First-principles data

Hf3SnN2 (P-6m2) by r2SCAN → volumetric mass density 12.72 g/cm3, cohesive energy 6.64 eV per atom, D(EF) 0.262 per eV per atom
Y7AlGeSi7O28 (P1) by PBE0 → average volume per atom 13 A^3/atom
Cd2Sn7Te10 (R-3m) by r2SCAN → net magnetic moment μ 0.0 μ_B/atom
CsK3Li4Ba2Ni2As4S4 (Pmmn) by r2SCANh → calculated band gap Eg 1.0 eV
ferberite (iron tungstate) (P2/c) by r2SCAN+U → largest site-resolved magnetic moment 3.45 μB, net magnetization 0.00 T, energy gain of the FM state over the most stable alternative spin configuration -5 meV per magnetic atom [observed: ordered moment 4.75 μB (for Fe, at 30 K, by neutron diffraction, on a powder)]
Zr3In(114) surface (I4/mmm) by r2SCAN → specific surface energy 1.8 J/m2
K4NiPtC4 (P-3m1) by HSE06 → calculated minimum direct band gap 1.32 eV
PdAg15 (P-6m2) by r2SCAN+rVV10 → volumetric mass density 10.65 g/cm3, energy relative to competing phases 5 meV atom⁻¹, cohesive energy 3.26 eV per atom, D(EF) 0.27 per eV per atom
NdTmO2Te(103) surface (I4mm) by r2SCAN → specific surface energy 0.8 J/m2
LaMnTi2O6 (Pmn2_1) by r2SCAN → formation energy -3.1 eV per atom
mercury telluride (HgTe) (P6_222) by r2SCAN+rVV10 → net magnetic moment μ 0.0 μ_B/atom
ScHf3Pt4Sn4 (P-43m) by r2SCAN → bulk modulus 143 GPa
HfZrFe4Si2 (P4/mmm) by HSE06 → calculated band gap Eg 2.1 eV
Cu3O2(O2) (P-1) by r2SCAN+U+rVV10 → largest site-resolved magnetic moment 0.65 μB, net magnetization 0.00 T, energy gain of the FM state over the most stable alternative spin configuration -49.3 meV per magnetic atom
Ba3PtO4 (P-1) by r2SCAN → bulk modulus 92 GPa
Li4Ni5O12 (C2/c) by r2SCAN+U → volumetric mass density 4.50 g/cm3, energy relative to competing phases 44 meV atom⁻¹